DFT results

Heusler AlTiNi₂ was studied in r2SCAN, where its volume equals 12 Å³ per atom.
Hf₁₂Pb₅B₆Bi₄ (#189) was studied in r2SCAN, where its volume equals 22 Å³ per atom.
Bi₆ThTcO₃₂N₈ (#8) was studied in r2SCAN+rVV10, where its volume equals 13 Å³ per atom.
InO₄N (#14) was studied in rev-vdW-DF2, where its volume equals 13 Å³ per atom.
Within r2SCAN+D4, Hf3C2Bi2 (R-3m) is found to have a volume of 19 Å³ per atom.
GaCsPo₂ (#140) was studied in HSE06, where its volume equals 41 Å³ per atom.
Within r2SCAN, Zr₅SrSbN₃ (#119) is found to have a volume of 19 Å³ per atom.
Mo₄Ti₃Li₃Si₄N₁₆ (#156) was studied in r2SCAN, where its volume equals 10 Å³ per atom.
MoLaN₃ (#15) was studied in r2SCAN, where its volume equals 16 Å³ per atom.
Within r2SCAN+rVV10, SnCaTe₂ (#166) is found to have a volume of 32 Å³ per atom.
Rb₂Te₃ (#36) was studied in r2SCAN+rVV10, where its volume equals 41 Å³ per atom. In experiments on Rb2Te3 (Pnma), the volume is 40.83 Å³/atom (diffraction).
Within r2SCAN+D4, MoTaTe₄ (#51) is found to have a volume of 27 Å³ per atom.
Within r2SCAN, Ca2MgSe2F2 (R-3m) is found to have a volume of 19 Å³ per atom.
Pt4Cu5 (I4/mmm) was studied in r2SCAN, where its volume equals 13 Å³ per atom.
Within r2SCAN, vanadium monoxide (#59) is found to have a volume of 10 Å³ per atom. When VO (Fm-3m) is measured, the volume is 8.57 Å³/atom (diffraction).
Hf₉Zn₈N₁₈ (#156) was studied in r2SCAN, where its volume equals 12 Å³ per atom.